First-principles data

| Formula | Space group | Functional | Result | lab value |
|---|---|---|---|---|
| LiBeAl3Si33C36 | Cm | r2SCAN | formation energy -0.26 eV/atom | - |
| CuScS2 | C2/m | HSE06 | calculated band gap 1.98 eV | CuScS2 (P3m1): band gap 2.05 eV (powder, diffuse reflection spectroscopy) |